Simulation summary

Experiment gives KO3Cl (P21/m) a band gap of 8.0 eV (reflection and photoemission yield spectra). KO3Cl phase II (space group R3m, rhombohedral) was studied in r²SCAN, where its theoretical smallest direct gap equals 5.529 eV.
Measurements on unstrained ZnGeN2 (orthorhombic, Pna21) find a band gap of 3.3 eV. Within HSE06@PBE, orthorhombic ZnGeN2 (space group Pna21, orthorhombic) ((001)-plane biaxial strain: +4.5%) is found to have a theoretical smallest direct gap of 2.593 eV.
Within PBEsol, In3 O6 Sc1 (space group Cm, monoclinic) is found to have a theoretical smallest direct gap of 2.043 eV.
Li2 O1 (space group Fm-3m, cubic) (at p = 4 GPa) was studied in GLLB-SC, where its theoretical smallest direct gap equals 9.592 eV.
Within HSE06@PBE, H2 Na5 P6 Sb5 (space group Cm, monoclinic) (under +1.5% shear between [100] and [010]) is found to have a theoretical smallest direct gap of 1.209 eV.
Experiment gives W0.5Mo0.5S2 (alloy, 2H, P63/mmc) at ambient pressure a smallest direct gap of 1.94 eV (80 K, reflectance spectroscopy). ordered W0.5Mo0.5S2 (space group Pmma, orthorhombic) (at p = 3 GPa) was studied in HSE06, where its theoretical smallest direct gap equals 1.931 eV.
KHF2 (space group I4/mcm) (-0.75% uniaxial strain along [100]) was studied in HSE06@PBE, where its theoretical smallest direct gap equals 9.816 eV.
BAl2N3 (space group P63mc) was studied in PBEsol, where its theoretical smallest direct gap equals 4.524 eV.
In the lab, C (Fd-3m) shows a smallest direct gap of 7.3 eV (diamond, Γ25'v to Γ15c). Within HSEsol, cubic diamond (C) is found to have a theoretical smallest direct gap of 6.965 eV.
Within GFN1-xTB (tight binding), Ge1 Si11 (space group Cm, monoclinic) ((001)-plane biaxial strain: -2.4%) is found to have a theoretical smallest direct gap of 0.631 eV.
Within LDA, Bi1 H6 K1 Mg1 (space group P3m1, trigonal) is found to have a theoretical smallest direct gap of 2.642 eV.
In the lab, unstrained PbSe0.5Te0.5 (alloy, Fm-3m) shows a band gap of 0.3 eV (300 K, optical gap). Within HSE06@PBE, ordered PbSe0.5Te0.5 (space group P4mm, tetragonal) (ε_[001] = +0.5%, uniaxial) is found to have a theoretical smallest direct gap of 0.751 eV.
1T-HfS2 (space group P-3m1, trigonal) ((0001)-plane biaxial strain: +2.4%) was studied in HSE06@PBE, where its theoretical smallest direct gap equals 2.778 eV.
Within PBE, Ba1 O6 Pb1 Ti2 (space group Pmm2, orthorhombic) is found to have a theoretical smallest direct gap of 2.191 eV.
Experimentally, PbHfO3 (perovskite, Pbam) has a band gap of 3.4 eV (optical measurement). Within HSE06, cubic PbHfO3 (space group Pm-3m) (started as Pm-3m) is found to have a theoretical smallest direct gap of 3.533 eV.
Within PBE, Ba3 S4 Sn1 (space group Pm-3m, cubic) is found to have a theoretical smallest direct gap of 1.060 eV.
When InP (F-43m) is measured, the band gap is 1.42 eV (Varshni fit to 0 K). zinc blende InP (space group F-43m, cubic) was studied in PBE, where its theoretical smallest direct gap equals 0.432 eV.
In the lab, ZnO (P63mc) shows a band gap of 3.3 eV (298 K). Within GW (G0W0 from PBE), wurtzite ZnO is found to have a theoretical smallest direct gap of 1.966 eV.
K1 Li1 S1 (space group P63/mmc, hexagonal) was studied in r²SCANh, where its theoretical smallest direct gap equals 4.098 eV.
Within PBE0, Ba1 O6 Sn1 Sr1 Ti1 (space group Pmmm, orthorhombic) is found to have a theoretical smallest direct gap of 5.157 eV.
Within GW (G0W0 from PBE), marcasite-type FeSe2 (space group Pnnm, orthorhombic) (ε_[001] = +3%, uniaxial) (remark: doubtful) is found to have a theoretical smallest direct gap of 0.638 eV.
Within RPBE, C1 Ge1 Pb1 Se1 (space group R3m, rhombohedral) (at p = 2 GPa) is found to have a theoretical smallest direct gap of 0.665 eV.
Experiment gives O5 Ta2 (Amm2) a band gap of 4.0 eV (powder, diffuse reflectance). O5 Ta2 (space group Cmmm, orthorhombic) was studied in HSE06, where its theoretical smallest direct gap equals 4.165 eV.
Within WC, InGaAl2O6 (space group P-3m1) is found to have a theoretical smallest direct gap of 2.755 eV.